Simulation summary

Si2GeSn [P-4m2, tetragonal], -1.5% biaxial strain in the (001) plane
functional: DFT-PBEsol
remark: doubtful: the gap is so narrow that the bands may be crossed or inverted
calculated lowest direct bandgap: 0.212 eV

AlBNAs [R3m, rhombohedral], +0.8% biaxial strain in the (10-10) plane
functional: DFT-PBEsol
average volume per atom: 12.6 A^3/atom

L10 AuCu
functional: DFT-PBE
average volume per atom: 15.0 A^3/atom
experiment: volume 14.39 Å³/atom (diffraction)

alpha-aluminum, -1% uniaxial strain along [001]
functional: vdW-DF
D(E) averaged from about 0.2 eV below to about 0.2 eV above E_F: 0.418 states/eV per atom
mean Fermi velocity ⟨v_F⟩: 14.42 10⁵ m/s
Drude ħω_p (rms average over x, y and z): 12.44 eV
ħω_p,ab: 12.48 eV
ħω_p,c: 12.35 eV
direction-averaged ρλ: 5.091 10⁻¹⁶ Ω m²
experiment: unstrained Al (Fm-3m): plasma energy 12.5 eV (by fitting optical data), plasma energy 12.5 eV (Drude fit to optical data), plasma energy 14.9 eV, product of resistivity and mean free path 7.6 10⁻¹⁶ Ω m² (single crystal, by Fuchs' model, residual resistivity against thickness)

AlB2-type LuB2 [P6/mmm]
functional: DFT-PBEsol
remark: doubtful
resistivity ρ at 300 K: 9.6 μΩ·cm

Cu2SiO3 [Cmc2_1, orthorhombic]
functional: DFT-r2SCAN
remark: doubtful: it includes the strain energy of another functional's geometry
ΔE_f: -1.65 eV per atom

Zr3Al [Pm-3m], at 4 GPa
functional: DFT-r2SCAN
average volume per atom: 20.2 A^3/atom
experiment: Zr3Al (Pm-3m) at ambient pressure: volume 21.18 Å³/atom (diffraction)

lonsdaleite germanium, started as lonsdaleite
functional: DFT (LDA)
average volume per atom: 22.3 A^3/atom
experiment: Ge (Fd-3m): volume 22.64 Å³/atom (298 K, diffraction)

fcc iridium, at 5 GPa
functional: PET-OMAD-S (machine-learned potential)
average volume per atom: 13.9 A^3/atom
experiment: Ir (Fm-3m) at ambient pressure: volume 14.15 Å³/atom (diffraction)

Ca3Sb2 [P-3m1]
functional: DFT-PBEsol
average volume per atom: 32.0 A^3/atom

Ba2Mg4Bi3As [Cm, monoclinic]
functional: DFT (LDA)
average volume per atom: 30.6 A^3/atom

TaWMo2 [Fm-3m, cubic]
functional: PET-MAD-S 1.6 (machine-learned potential)
average volume per atom: 16.3 A^3/atom

HfMoC [P3m1, trigonal]
functional: PET-OMat-S (machine-learned potential)
lowest optical phonon frequency at Γ (imaginary shown as negative): 135.4 cm-1

HfSiC2 [R3m]
functional: DFT-HSE06
calculated VBM–CBM gap: 2.05 eV

magnesium germanium nitride (MgGeN2) [P3m1, trigonal]
functional: DFT-PBEsol
incompressibility: 137 GPa

AgCuIn [F-43m, cubic]
functional: DFT-r2SCAN
remark: without LO-TO splitting
highest optical phonon frequency at Γ: 178 cm-1

chromium (Cr) [Im-3m, cubic], at 6 GPa
functional: MEAM (force field)
average volume per atom: 11.6 A^3/atom
experiment: Cr (Im-3m) at ambient pressure: volume 11.99 Å³/atom (diffraction)

Ca3Ga3SnGe2H3 [R3]
functional: DFT-PBEsol
conduction-band effective mass: 0.26 m_0

A15 Mo3Os [Pm-3n, cubic]
functional: DFT-r2SCAN
calculated VBM–CBM gap: 0.00 eV
experiment: band gap 0 eV (A15, a metal, no gap)

L12 Pt3Zn [Pm-3m]
functional: DFT-PBEsol
average volume per atom: 14.5 A^3/atom
experiment: volume 14.75 Å³/atom (diffraction)

scandium borate (ScBO3) [R-3c, rhombohedral], on the lattice of LuBO3
functional: DFT-PBE
conduction-band effective mass: 1.92 m_0

GaAlP2 [P-4m2, tetragonal], +3.6% biaxial strain in the (110) plane
functional: optB88-vdW
reciprocal of the direction-averaged inverse hole effective mass: 0.235 m_0
E(ε) − E(0): 20.49 meV atom⁻¹
mean in-plane stress σ_∥ (positive = tensile): 4.080 GPa

Ba3SrCl8 [Pm-3m]
functional: DFT-PBE
calculated VBM–CBM gap: 5.46 eV

ScIn2AlN4 [Cmmm, orthorhombic]
functional: DFT (LDA)
lowest optical phonon frequency at Γ (imaginary shown as negative): 110.0 cm-1

AlBN2 [P-4m2, tetragonal], +3% shear strain between [001] and [100]
functional: DFT (LDA)
calculated VBM–CBM gap: 2.53 eV

Zn2SeTe [P-4m2, tetragonal], +3% uniaxial strain along [001]
functional: DFT (LDA)
average volume per atom: 24.2 A^3/atom

TiSiC2 [P3m1, trigonal], +2% uniaxial strain along [0001]
functional: DFT (LDA)
reciprocal of the direction-averaged inverse hole effective mass: 0.319 m_0
E(ε) − E(0): 1.482 meV atom⁻¹
uniaxial stress (tension positive): 2.330 GPa

LaHg2 [P6/mmm]
functional: PET-OMAD-S (machine-learned potential)
incompressibility: 58 GPa

bcc rubidium, at 4.5 GPa
functional: DFT-PBEsol
D(E) averaged from about 0.2 eV below to about 0.2 eV above E_F: 0.929 states/eV per atom
mean Fermi velocity ⟨v_F⟩: 5.674 10⁵ m/s
Drude ħω_p (rms average over x, y and z): 4.148 eV
direction-averaged ρλ: 17.16 10⁻¹⁶ Ω m²
experiment: Rb (Im-3m) at ambient pressure: plasma energy 3.65 eV (from optical plasma edge, core polarisation neglected)

Rb6Te2Se [Immm, orthorhombic]
functional: DFT (LDA)
conduction-band effective mass: 0.28 m_0

B1 lithium bromide
functional: DFT-PBE
average volume per atom: 20.9 A^3/atom
experiment: volume 20.81 Å³/atom (diffraction)

anti-rutile dititanium nitride
functional: DFT-PBEsol
remark: without LO-TO splitting
highest optical phonon frequency at Γ: 658 cm-1